Compound	Symmetry	Case	expt.	Theory	Remark	Result
NaFeAs	-	slab cut parallel to the (100) plane, slab thickness of about 8 Å, indexed in the ordered cell, As atoms nearest the surface replaced with Sn	-	revPBE	-	net magnetic moment μ 0.63 Bohr magnetons per atom
Li	-	slab cut parallel to the (110) plane, about 10 Å thick, with sodium in place of the outermost lithium	-	GGA-PBE	-	density of electronic states g(E) within roughly 0.2 eV on either side of the Fermi level 0.487 states/eV per atom
RuCuAl4	R-3m	Pb_Al (next to 1 Cu and 3 Ru), 1-in-16 replacement	-	GGA-PBEsol	doubtful: the average over energy may be far from the value at the Fermi level itself, and can even change the other way	density of electronic states g(E) within roughly 0.4 eV on either side of the Fermi level 0.381 states/eV per atom
ThO2	Pnma	neutral Li interstitial, 24-atom cell	undoped ThO2 (fluorite, Fm-3m): band gap 6.0 eV	r²SCAN	-	calculated max. energy gap near EF 3.773 eV; calculated highest occupied to lowest unoccupied eigenvalue gap 0.000 eV
WGeSi	Cmcm	(100) surface, 9.2 Å film	-	WC	doubtful	density of electronic states g(E) within roughly 0.2 eV on either side of the Fermi level 0.502 states/eV per atom
Fe4Co	I4/mmm	(001) surface, 14.3 Å film	-	r²SCAN+rVV10	-	work function 3.80 eV
ordered Mg0.5Zn0.5Se	P3m1	As_Se (next to 1 Mg and 3 Zn), 1-in-18 replacement	-	WC	doubtful: it includes the strain energy of another functional's geometry	ΔE_sub 2.35 eV
(111) NiSi2 surface	Fm-3m	15.7 Å thick film	-	r²SCAN	-	calculated energy band gap 0.00 eV